Calculated properties

lautite (CuAsS) (Pnma), +1% biaxial strain in the (010) plane by DFT-r2SCAN => cell parameter a 11.45 Å, length of lattice vector b 3.740 Å, unit-cell edge length c 5.463 Å, mass per unit volume 4.841 g cm⁻³, mean nearest-neighbour distance 2.279 Å, distance from sulfur to the closest atom in its first coordination shell 2.276 Å; vs experiment: CuAsS (Pnma): a = 11.356, b = 3.754, c = 5.453 Å (diffraction, on the paper's own axes); unstrained CuAsS (lautite, Pna21): density = 4.878 g/cm³ (from X-ray cell)
galena (PbS), +1.6% strain applied along the [001] axis by DFT-r2SCAN => mass per unit volume 7.387 g cm⁻³, mean nearest-neighbour distance 2.978 Å, distance from lead to the closest atom in its first coordination shell 2.978 Å, maximum first-shell Pb–neighbour separation r_max 3.031 Å, mean lateral strain ε_lat -0.176 %; vs experiment: unstrained PbS (cubic, Fm-3m): density = 7.61 g/cm³
trigonal GeSi3C4 (No. 156), fixed PbSi3C4 cell by DFT-PBEsol => mean nearest-neighbour distance 1.974 Å, ⟨d_NN⟩ (Ge site, 4-fold coordination) 2.031 Å
cubic Cd3ZnS4 (No. 215) by DFT-r2SCAN => modulus of rigidity (Hill average) 20.81 GPa, Young's modulus (Voigt–Reuss–Hill average) 56.44 GPa, C11 81.09 GPa, C12 57.32 GPa, C44 30.29 GPa
A15 Mo3Si (Pm-3n), -3% biaxial strain in the (110) plane by CHGNet 0.3.0 (machine-learned potential) => volume per atom 14.7 A^3/atom; vs experiment: unstrained Mo3Si (Pm-3n): volume = 14.58 Å³/atom (diffraction)
rhombohedral Hg2SeTe (No. 160), under biaxial strain of +1% in the (10-10) plane by DFT-PBEsol => volume per atom 31.9 A^3/atom
cubic CaSi2 (No. 213) by DFT-PBE => mass per unit volume 2.465 g cm⁻³, mean nearest-neighbour distance 2.614 Å, cell parameter a 6.377 Å, ⟨d_NN⟩ (Ca site, 8-fold coordination) 3.186 Å; vs experiment: CaSi2 (hexagonal, R-3m): density = 2.456 g/cm³
rhombohedral SrCaS2 (No. 166) by SCAN => m_e* 0.42 m_0
orthorhombic WMoN2 (No. 26), under biaxial strain of -2.4% in the (010) plane by DFT-PBEsol => electronic density of states near the Fermi level (within about 0.2 eV) 0.420 states/eV per atom, average in-plane normal stress (+ tensile, − compressive) -18.55 GPa
CaZn3O4 (Amm2), +1% biaxial strain in the (010) plane by mBJ => m_e* 0.40 m_0
tetragonal Ti2CN (No. 123) by DFT-r2SCAN => D(E_F) 0.303 states/eV per atom, average Fermi velocity 6.287 10⁵ m/s
tetragonal Pb2ZrTiO6 (No. 123), initial space group Cmmm by DFT-PBE => volume per atom 13.6 A^3/atom
tetragonal HfZrN2 (No. 129), under biaxial strain of +2% in the (001) plane by SevenNet-0 (machine-learned potential) => volume per atom 12.3 A^3/atom
rhombohedral PbCdSeTe (No. 160) by PBE+D3(BJ) => mass per unit volume 6.195 g cm⁻³, mean nearest-neighbour distance 2.809 Å, cell parameter a 4.516 Å, unit-cell edge length c 23.96 Å
paraelectric LiTaO3, under biaxial strain of +4.5% in the (0001) plane by DFT-r2SCAN => cell parameter a 5.420 Å, unit-cell edge length c 13.30 Å, mass per unit volume 6.946 g cm⁻³, mean nearest-neighbour distance 2.028 Å, distance from tantalum to the closest atom in its first coordination shell 2.001 Å, maximum first-shell Ta–neighbour separation r_max 2.001 Å; vs experiment: unstrained LiTaO3 (trigonal, R-3c): a = 5.22, c = 13.763 Å; unstrained LiTaO3 (trigonal, R3c): density = 7.45 g/cm³ (single crystal, 298 K)
CuPt-ordered InGaSb2 (No. 160) by DFT-PBE => mass per unit volume 5.332 g cm⁻³, mean nearest-neighbour distance 2.742 Å, cell parameter a 4.548 Å, unit-cell edge length c 22.33 Å, ⟨d_NN⟩ (Sb site, 4-fold coordination) 2.788 Å
Ti3InN4 (Pm-3m) by DFT-r2SCAN => electronic density of states near the Fermi level (within about 0.2 eV) 0.463 states/eV per atom, Young's modulus (Voigt–Reuss–Hill average) 373.6 GPa, C11 445.0 GPa, C12 166.4 GPa, C44 154.6 GPa
GeSnSe4, sheet, biaxial strain ε_∥ = +0.8% by DFT-HSE06 => theoretical band-gap energy 0.99 eV
monoclinic Ti3CN2 (No. 11), under biaxial strain of -1% in the (001) plane by PET-OMat-S (machine-learned potential) => elastic strain energy 3.323 meV per atom, average in-plane normal stress (+ tensile, − compressive) -5.506 GPa
monoclinic Bi6S2Se3Te4 (No. 8) by PET-OMat-S+D3(BJ) (machine-learned potential) => modulus of rigidity (Hill average) 16.84 GPa, Young's modulus (Voigt–Reuss–Hill average) 43.38 GPa
orthorhombic TaTiWC3 (No. 44) by DFT-PBE => theoretical band-gap energy 0.00 eV
In4TeSe2S (P3m1) by PBEsol+D3(BJ) (remark: doubtful: the gap is so narrow that the bands may be crossed or inverted) => theoretical band-gap energy 0.08 eV
orthorhombic ZrSnSi2O8 (No. 71), under biaxial strain of -4.5% in the (001) plane by PW91 (remark: doubtful: it includes the strain energy of another functional's geometry) => elastic strain energy 136.8 meV per atom
orthorhombic Si2GeO6 (No. 21), under biaxial strain of -1% in the (010) plane by DFT-PBEsol => m_e* 0.55 m_0
monoclinic Al2AsSb (No. 8), under biaxial strain of +0.8% in the (100) plane by DFT-PBEsol => maximum first-shell Sb–neighbour separation r_max 2.682 Å, perpendicular strain ε_⊥ along the (100) normal -0.435 %
cubic Mg3As2 (No. 224) by DFT-PBEsol (remark: without LO-TO splitting) => highest Γ-point phonon frequency 356 cm-1
orthorhombic YBi2 (No. 64), fixed LaBi2 cell by DFT-PBE => electronic density of states near the Fermi level (within about 0.4 eV) 0.455 states/eV per atom
monoclinic NbS2Cl2 (No. 12), -2.4% strain applied along the [001] axis by WC => theoretical band-gap energy 1.29 eV; vs experiment: unstrained NbS2Cl2 (C2/m): band gap = 1.89 eV (single crystal, 298 K, indirect, optical absorption)
monoclinic PtPdGeSi (No. 6), under biaxial strain of +3% in the (010) plane by vdW-DF-cx => theoretical band-gap energy 0.00 eV
rhombohedral HgB2TiO6 (No. 148) by DFT-PBEsol => volume per atom 10.4 A^3/atom
tetragonal CdLaScO4 (No. 107) by DFT-PBE => hole effective mass m_h* harmonically averaged over directions 1.148 m_0
orthorhombic IrPdNiSi6 (No. 44) by PET-OMat-S (machine-learned potential) => modulus of rigidity (Hill average) 22.92 GPa, Young's modulus (Voigt–Reuss–Hill average) 65.41 GPa, polycrystalline Poisson's ratio ν (Hill average) 0.427, polycrystalline longitudinal elastic wave velocity v_l 5.259 km s⁻¹, polycrystalline shear wave velocity 1.879 km s⁻¹, Debye temperature Θ_D from the average sound velocity 258.0 K